optB88-vdW predicts that AlNiPdTi [No. 187] has a density of states within about 0.2 eV of the Fermi level of 0.764 states/eV per atom.

v2-sregTM predicts that Hf2RbCl6 [No. 162] has a density of states within about 0.2 eV of the Fermi level of 0.914 states/eV per atom.

r2SCAN+rVV10 predicts that Nb3Ta5 [P4/mmm] has a density of states within about 0.2 eV of the Fermi level of 1.343 states/eV per atom.

PBEsol+SOC gives WTi2O6 [P-31m] a density of states within about 0.2 eV of the Fermi level of 0.530 states/eV per atom, a largest spin moment on one atom of 0.707 μB and a largest orbital moment on one atom, in size of 0.232 μB.

HSE06 hybrid DFT gives Sb2InSn [No. 123] (-1% isotropic strain within the (001) plane) (remark: doubtful: the k-mesh, or the interpolation on it, may be too coarse) a density of states within about 0.2 eV of the Fermi level of 0.462 states/eV per atom and a mean Fermi velocity of 9.027 10⁵ m/s.

r2SCAN meta-GGA gives AgPt4Zn3 [I4/mmm] (on the lattice of MgPt4Zn3) a density of states within about 0.2 eV of the Fermi level of 0.243 states/eV per atom.

DFT (PBEsol) predicts that USiS [No. 129] (+2.4% isotropic strain within the (001) plane) has a density of states within about 0.2 eV of the Fermi level of 1.660 states/eV per atom, a spin polarisation near the Fermi level of 71.37 %, a largest spin moment on one atom of 1.476 μB, an energy relative to the unstrained cell of 21.51 meV/atom and a mean in-plane stress, positive in tension of 7.369 GPa.

DFT (PBEsol) gives PbLi8 [No. 139] a density of states within about 0.2 eV of the Fermi level of 0.397 states/eV per atom, an elastic constant C11 of 40.10 GPa, an elastic constant C12 of 0.61 GPa, an elastic constant C13 of 10.38 GPa, an elastic constant C33 of 41.26 GPa and an elastic constant C44 of 12.23 GPa.

LAK gives HfNi2Si2 [I4/mmm] (-0.75% uniaxial strain along [100]) a density of states within about 0.2 eV of the Fermi level of 0.505 states/eV per atom.

PBEsol+SOC predicts that C15 Al2U has a density of states within about 0.2 eV of the Fermi level of 1.834 states/eV per atom, a largest spin moment on one atom of 1.744 μB and a largest orbital moment on one atom, in size of 1.577 μB.

r2SCAN meta-GGA gives AlCoFe2Sc2 [No. 12] (-2% isotropic strain within the (100) plane) a density of states within about 0.2 eV of the Fermi level of 0.589 states/eV per atom, a spin polarisation near the Fermi level of -4.35 % and a largest spin moment on one atom of 2.164 μB.

TASK gives CuMnS2 [P63/mmc] (on the lattice of CuCoS2) a density of states within about 0.2 eV of the Fermi level of 0.343 states/eV per atom, a spin polarisation near the Fermi level of 85.10 % and a largest spin moment on one atom of 3.761 μB.

r2SCAN meta-GGA gives ZnCu2Ag2 [No. 166] a density of states within about 0.2 eV of the Fermi level of 0.270 states/eV per atom.

DFT (PBEsol) gives Ag5ZrMg4 [No. 123] (-1% isotropic strain within the (110) plane) a density of states within about 0.2 eV of the Fermi level of 0.469 states/eV per atom, an energy relative to the unstrained cell of 1.928 meV/atom and a mean in-plane stress, positive in tension of -1.582 GPa.

BLYP predicts that Ti2Hf4SiGe3 [No. 38] (-1.2% uniaxial deformation along [100]) has a density of states within about 0.2 eV of the Fermi level of 0.902 states/eV per atom.

DFT-LDA predicts that Al6Sr [No. 123] (using the SrGa6 cell parameters) has a density of states within about 0.2 eV of the Fermi level of 0.338 states/eV per atom.

r2SCAN meta-GGA gives Zr4HfCN4 [No. 160] (+0.5% uniaxial deformation along [1-100]) a density of states within about 0.2 eV of the Fermi level of 0.303 states/eV per atom, an energy relative to the unstrained cell of 0.319 meV/atom and a uniaxial stress, positive in tension of 1.857 GPa.

WC predicts that Mn2CaSb2 [No. 164] (+3% isotropic strain within the (0001) plane) (remark: not the ground state) has a density of states within about 0.2 eV of the Fermi level of 1.091 states/eV per atom, a spin polarisation near the Fermi level of -41.07 % and a largest spin moment on one atom of 2.947 μB. When Mn2CaSb2 (P-3m1) is measured, the ordered moment is 3.38 μB (for Mn, by neutron diffraction, on a powder, where another study found 2.8 μB).

GFN1-xTB (tight binding) predicts that TiWS4 [No. 8] (remark: doubtful: it relaxed to a cell whose proportions differ from the given one's by over 8%) has a density of states within about 0.2 eV of the Fermi level of 0.555 states/eV per atom, a shear modulus (Hill average) of 22.16 GPa, a Young's modulus (Hill average) of 58.13 GPa and a Poisson's ratio (Hill average) of 0.312.

HSE06 hybrid DFT gives CoVTa5Sb [No. 25] a density of states within about 0.2 eV of the Fermi level of 0.641 states/eV per atom, a spin polarisation near the Fermi level of 11.25 % and a largest spin moment on one atom of 2.175 μB.

r2SCAN+rVV10+SOC gives In2CaSb [No. 123] (under 1.5 GPa) a density of states within about 0.2 eV of the Fermi level of 0.396 states/eV per atom and a mean Fermi velocity of 8.228 10⁵ m/s.

DFT (PBEsol) predicts that NiCoZr2 [No. 38] (-1% uniaxial deformation along [001]) has a density of states within about 0.2 eV of the Fermi level of 0.831 states/eV per atom, a mean Fermi velocity of 3.107 10⁵ m/s, an energy relative to the unstrained cell of 0.332 meV/atom and a uniaxial stress, positive in tension of -0.687 GPa.

r2SCAN+D3(BJ) predicts that NiTe2 [No. 166] has a density of states within about 0.2 eV of the Fermi level of 0.567 states/eV per atom and a mean Fermi velocity of 4.679 10⁵ m/s.

r2SCAN meta-GGA gives Gd3Co2Zn [P4/mmm] a density of states within about 0.2 eV of the Fermi level of 0.662 states/eV per atom, a spin polarisation near the Fermi level of 5.36 %, a shear modulus (Hill average) of 37.54 GPa, a Young's modulus (Hill average) of 94.73 GPa, an elastic constant C11 of 118.7 GPa and an elastic constant C12 of 30.29 GPa.